When the (10-2) surface of Ti5Ga2 (P21/m) is calculated with DFT (PBEsol), the surface energy per unit area is 2.10 J m⁻².

We ran HSE06 hybrid DFT on monoclinic GdLiKF5 (P21/c) and found that its theoretical direct band gap is 9.28 eV.

When triclinic SnFe16Si15O48 (P1) is calculated with r2SCAN+U, the net spin moment is 0.00 Bohr magnetons per atom.

We ran r2SCAN meta-GGA on Rb3Ga13As10 (Pm-3) and found that its ΔEf is -0.39 eV per atom.

When orthorhombic MgCaO2 (Pnma) is calculated with r2SCAN meta-GGA, the K0 is 127 GPa.

When K3Cu2Au11 (P21/m) is calculated with r2SCAN meta-GGA, the shear elastic modulus is 23 GPa and the elastic modulus (E) is 63 GPa.

We ran r2SCAN meta-GGA on monoclinic PtAgO3 (C2/m) and found that its density is 7.88 g/cc, its cohesive energy (E_coh) is 3.73 eV per atom and its electronic density of states at the Fermi level N(EF) is 0.076 per eV per atom.

When the (111) facet of tetragonal AlCuPt2 (P4/mmm) is calculated with r2SCAN meta-GGA, the surface energy per unit area is 1.71 J m⁻².

We ran a hybrid's calculation of manganese's light (HSE06 ΔSCF on r2SCAN+U's structure, scaled to measurement) on monoclinic HfLa2CaO6 (P21/c) and found that its Eem(Mn²⁺) is 1.91 eV.

We ran r2SCAN+U+rVV10 on triclinic Cu3B2O6 (P-1) and found that its net spin moment is 0.00 Bohr magnetons per atom.

When triclinic Ta6UPtLa8O32 (P1) is calculated with r2SCANh, the average volume per atom is 13.8 Å³/atom.

We ran r2SCAN meta-GGA on LiRhSeS (R3m) and found that its K0 is 60 GPa.